r²SCAN run on monoclinic WMoSe3Te (space group C2/m), free-standing 2D crystal, 1 layer (remark: doubtful: it includes the strain energy of another functional's geometry) finished: enthalpy of formation = -0.53 eV atom⁻¹
r2SCAN+D3(BJ) run on hexagonal LiCuS(11-20) surface (space group P63/mmc), 5.8 Å film finished: IP = 5.37 eV
MACE-MPA-0 (machine-learned potential) run on orthorhombic ZrTiSe2S2 (space group Cmmm) finished: compression modulus = 74 GPa
rSCAN run on 2H-tungsten ditelluride (space group P63/mmc), free-standing 2D crystal, 3 layers finished: IP = 4.79 eV
r²SCAN run on monoclinic TaVO5(010) surface (space group P21/m), 3.7 Å film finished: average nearest-neighbor distance ⟨dNN⟩ = 1.749 Å, z_max − z_min of the slab's atomic positions = 2.190 Å, minimum interatomic distance = 1.609 Å
GGA-PBEsol run on hexagonal Fe3Sn(0001) surface (space group P63/mmc), 4.3 Å film finished: surface energy γ = 1.63 J m-2
PBE+D3(BJ) run on hexagonal ordered W0.5Mo0.5Se2 (space group P-6m2), substitutional chromium impurity at the molybdenum site (CrMo), under -1.2% of biaxial strain in the (0001) plane, 1 in 4 (remark: doubtful) finished: computed largest spacing between adjacent energy levels near the Fermi level = 0.731 eV, computed ε(lowest unoccupied) − ε(highest occupied) = 0.731 eV; vs expt.: W0.5Mo0.5Se2 (monolayer, P63/mmc): optical gap 1.63 eV (monolayer, 12 K, photoluminescence)
GGA-PBEsol run on orthorhombic tridymite (silica) (space group C2221) finished: cell volume per atom = 15.3 Å^3/atom; vs expt.: volume 15.08 Å³/atom (diffraction)
GGA-PBEsol run on Hf3ZrSn4Te16, free-standing 2D crystal finished: E_vac − EF = 5.20 eV
LDA run on monoclinic Mo4S5SeTe2 (space group Cm), free-standing 2D crystal, 1 layer (remark: doubtful) finished: IP = 5.18 eV
GGA-PBE run on orthorhombic MoReSe4 (space group Pmma), free-standing 2D crystal, 1 layer finished: near-Fermi-level density of states (DOS, window half-width ≈ 0.2 eV) = 0.423 states/eV per atom
GGA-PBE run on monoclinic Sc2InAlN4(010) surface (space group C2/m), 6.4 Å film finished: average nearest-neighbor distance ⟨dNN⟩ = 2.019 Å, z_max − z_min of the slab's atomic positions = 4.913 Å, minimum interatomic distance = 1.892 Å